At the GGA-PBEsol level, Al2NP (space group #156) shows a volume of 14.9 Å³ per atom.

At the GGA-PBE level, Co4HfZrSiGe3 (space group Amm2) shows a volume of 14.5 Å³ per atom.

According to PBEsol+D3, Cd2PCl (space group #156) has a volume of 26.2 Å³ per atom.

According to GGA-PBEsol, MoP2 (space group #36) has a volume of 14.3 Å³ per atom.

According to GGA-PBEsol, ordered Hf0.75Ti0.25 (space group #44) has a volume of 20.4 Å³ per atom.

At the GGA-PBE level, ScGa3O6 (space group P1) shows a volume of 11.1 Å³ per atom.

According to PET-OMat-S (machine-learned potential), CaCrO4 (space group #141) has a volume of 14.2 Å³ per atom. When CaCrO4 (I41/amd) is measured, the volume is 13.89 Å³/atom (diffraction).

According to GGA-PBEsol, Mg2HfTiO6 (space group #99) has a volume of 12.9 Å³ per atom.

At the GGA-PBE level, NiAs-type CrTe (space group P63/mmc) shows a volume of 23.0 Å³ per atom. As measured, it has a volume of 21.31 Å³/atom (diffraction).

According to r²SCAN, SnSiGe (space group #8) has a volume of 25.5 Å³ per atom.

At the GGA-PBE level, ordered Ga0.75In0.25P (space group #8) shows a volume of 22.2 Å³ per atom.

At the SevenNet-l3i5+D3(BJ) (machine-learned potential) level, As2Se3 (space group P21/c) shows a volume of 23.9 Å³ per atom. Experiment gives it a volume of 25.93 Å³/atom (diffraction).